DFT results

Compound	Symmetry	System	Method	Remark	Result	measured
2H β-gallium monoselenide	-	(0001) in-plane biaxial strain of -2.25%, no out-of-plane cell relaxation	PBE+D3(BJ)	without LO-TO splitting	highest optical phonon frequency at Γ 321 cm⁻¹	unstrained GaSe (hexagonal layered (beta), P63/mmc): highest zone-centre phonon = 306.4 cm⁻¹ (single crystal, Raman scattering)
TaP	P63/mmc	-	PBE	-	frequency of the lowest Γ-point optical mode (negative values denote imaginary frequencies) 142.9 cm⁻¹	-
ceric oxide (CeO2)	P42/mnm	-	LDA	-	calculated lowest direct band-gap energy E_dir 2.283 eV	CeO2 (cubic fluorite, Fm-3m): smallest direct gap = 3.27 eV (powder, UV-vis absorption)
WMo4S10	Cm	-	GFN1-xTB (tight binding)	-	K0 54 GPa	-
TaVO5	Pmn21	-	PBE	-	frequency of the lowest Γ-point optical mode (negative values denote imaginary frequencies) 35.06 cm⁻¹	-
Pt2Mo-type VNi2	Immm	uniaxial strain ε = +1% along [100]	PBEsol	-	average DOS within approximately ±0.2 eV of the Fermi level 0.869 states/eV per atom; average Fermi velocity 3.393 10⁵ m/s; total energy per atom referenced to zero strain 0.740 meV/atom; uniaxial stress (tension positive) 1.939 GPa	-
AgInAsCl	I212121	+1% biaxial strain in the (001) plane	PBE	-	calculated lowest direct band-gap energy E_dir 0.453 eV	-
WMnCo2P2	Pmn21	+3% biaxial strain in the (100) plane, other dimensions held	PBEsol	-	average nearest-neighbor distance 2.318 angstrom; shortest Co nearest-neighbour distance 2.228 angstrom; longest Co–neighbour distance in the first coordination sphere 2.303 angstrom	-